Simulation summary

- Pt3Se2S4, two-dimensional (2D) nanosheet: revPBE ionization energy 5.87 eV
- Al2Si2O7, (001)-oriented film, film thickness ~9 Å, plane indexed on the ordered lattice, Sc replacing the outermost Al atoms: PBEsol ionization energy 3.35 eV
- Ga2AlAs3 (Imm2), (010) surface, 18.1 Å film: PBE+D3(BJ) ionization energy 5.03 eV
- rhombohedral bismuth selenide, two-dimensional (2D) nanosheet, N = 2 layers: HSE06 ionization energy 5.89 eV
- SnSiO4, (100)-oriented film, film thickness ~9 Å, plane indexed on the ordered lattice, Se replacing the outermost O atoms: PBEsol ionization energy 5.21 eV
- ZrO2 (P42/nmc), (100) surface, 7.2 Å film: PBEsol (remark: doubtful: the cells may differ in a second way, such as a distortion that only some of them made, so their differences needn't come from the stated change) ionization energy 6.07 eV
- antimony selenide (Sb2Se3) (Pnma, #62), two-dimensional (2D) nanosheet, 1 layer thick: HSE06+D3(BJ) ionization energy 5.57 eV; vs experiment: Sb2Se3 (orthorhombic, Pbnm setting, Pnma): ionisation energy = 5.13 eV ((100) face, XPS valence band edge and secondary electron cut-off)
- MoSSe (P-3m1, #164), two-dimensional (2D) nanosheet, N = 2 layers: SCAN ionization energy 6.03 eV
- VNbO5 (010) (Cm, #8), 7.5 Å slab: RPBE ionization energy 6.81 eV
- LiNa3S4 (11-20) (P-6m2, #187), 4.3 Å slab: HSE06@PBE ionization energy 4.56 eV
- CuPt-ordered AlInP2 (11-20), 6.0 Å slab: PBE ionization energy 5.59 eV
- Zn6SeTe5 (C2), (100) surface, 19.1 Å film: PBE ionization energy 5.16 eV